Simulation summary

When a neutral Al-site vacancy (site 3 of 3) in rhombohedral Al₃As₄B (R3m, no. 160) (32-atom cell) is calculated with rSCAN (remark: doubtful), the net spin moment of the cell is 0.204 μB and the largest spin moment on one atom is 0.035 μB.
We ran DFT (LDA) on hexagonal FeNi (P6̄m2, no. 187) and found that its density of states within about 0.2 eV of the Fermi level is 1.148 states/eV per atom, its mean Fermi velocity is 2.852 10⁵ m/s, its spin polarisation near the Fermi level is -27.56 % and its largest spin moment on one atom is 2.176 μB. In experiments on Fe0.5Ni0.5 (alloy, Fm-3m), the ordered moment is 2.54 μB (single crystal, for Fe, 300 K, disordered, neutron scattering).
When monoclinic As₂Mn₃ (C2/m, no. 12) is calculated with DFT-PBEsol, the shortest distance between two atoms is 2.403 Å.
When monoclinic Mo₃W (P2/m, no. 10) is calculated with MACE-MPA-0 (machine-learned potential), the volume is 15.8 Å³/atom.
When a hexagonal IrMn₃(0001) slab (P6₃/mmc, no. 194) (8.1 Å film) is calculated with DFT-PBE (remark: doubtful), the density of states within about 0.2 eV of the Fermi level is 1.252 states/eV per atom.
We ran DFT-PBEsol on a neutral C-site vacancy (next to 2 Al, 2 Hf and 2 Zr) in orthorhombic AlC₄HfZr₂ (Pmmm, no. 47) (32-atom cell) and found that its density of states within about 0.4 eV of the Fermi level is 0.239 states/eV per atom.
We ran DFT-PBE on monoclinic AlGa₂InO₆ (Cm, no. 8) and found that its formation energy is -2.03 eV/atom.
We ran hybrid DFT (HSE06) on a c-Si(111) slab (19.0 Å film, hydrogen-capped) and found that its computed band gap is 1.51 eV. In the lab, bulk Si (Fd-3m) shows a band gap of 1.1 eV (bulk).
We ran PW91 on a tetragonal NiW(110) slab (P4/mmm, no. 123) (11.3 Å film) and found that its surface energy is 2.91 J/m2.
We ran DFT-PBE on the (11-20) surface of SrPtAs (P63/mmc) (4.3 Å film) and found that its mean distance to the nearest neighbour is 2.632 Å, its distance between the film's outermost nuclei is 3.057 Å and its shortest distance between two atoms is 2.408 Å.
We ran revTPSS on orthorhombic Bi₄Ca₈OS (Cmmm, no. 65) (remark: doubtful: it includes the strain energy of another functional's geometry) and found that its formation energy is -1.42 eV/atom.
We ran PBE+D3(BJ) on a sheet of trigonal SSeSn (P3̄m1, no. 164) (2 layers) and found that its computed band gap is 0.89 eV. Experiment gives SSeSn (alloy, P-3m1) a band gap of 1.59 eV (nanostructure, diffuse reflectance).
When orthorhombic GeSi₄Sn₃ (Fmm2, no. 42) is calculated with DFT-PBE, the formation energy is 0.13 eV/atom.
We ran PET-MAD-S 1.6 (machine-learned potential) on a monoclinic InN₆Sc₅(100) slab (C2/m, no. 12) (4.8 Å film) and found that its surface energy is 3.29 J/m2.
When trigonal AuIn₂Ni₂ (P3m1, no. 156) is calculated with MACE-MPA-0 (machine-learned potential), the lowest optical phonon at the zone centre (negative if imaginary) is 76.15 cm⁻¹.
When NbMnGe4 (C2/m) is calculated with DFT-PBE, the shortest distance between two atoms is 2.635 Å.
When a tetragonal C₂GeSi₃(100) slab (I4̄m2, no. 119) (4.9 Å film) is calculated with DFT (LDA), the density of states within about 0.2 eV of the Fermi level is 0.300 states/eV per atom.
When rhombohedral TiW₄ (R3̄m, no. 166) is calculated with PET-OMat-S (machine-learned potential), the shear modulus (Hill average) is 88.12 GPa, the Young's modulus (Hill average) is 236.7 GPa, the elastic constant C11 is 366.9 GPa, the elastic constant C12 is 195.1 GPa, the elastic constant C13 is 194.8 GPa and the elastic constant C33 is 362.6 GPa.
When a neutral Cd vacancy (site 1 of 2) in MgCd2Zn3O6 (Cm) (36-atom cell) is calculated with r2SCAN+D4, the net spin moment of the cell is 2 μB and the largest spin moment on one atom is 0.370 μB.
We ran PET-MAD-S 1.6 (machine-learned potential) on monoclinic GeSi₇Sn₄ (Cm, no. 8) and found that its shear modulus (Hill average) is 36.05 GPa, its Young's modulus (Hill average) is 91.18 GPa, its highest zone-centre vibration of the computed cell is 460.9 cm⁻¹, its energy of mixing from SnSi2 and SnGe2 in the Cm structure is 2.311 meV/atom, its Poisson's ratio (Hill average) is 0.265 and its Vickers hardness (empirical estimate) is 5.444 GPa.
We ran DFT-PBE on cubic In (Im3̄m, no. 229) and found that its volume is 27.3 Å³/atom. Experiment gives In (I4/mmm) a volume of 26.14 Å³/atom (diffraction).
When Ge substituting for Ga (site 2 of 2) in GaAl2N3 (Cm) (1 in 6) is calculated with DFT (r2SCAN) (remark: doubtful: it includes the strain energy of another functional's geometry), the substitution energy is 3.35 eV.
We ran rVV10 on a sheet of HfTiS2Se2 (P2/m) (3 layers) and found that its electron affinity is 5.63 eV.
When cubic Ag₃Co (Pm3̄m, no. 221) is calculated with EAM (force field), the bulk modulus is 126 GPa.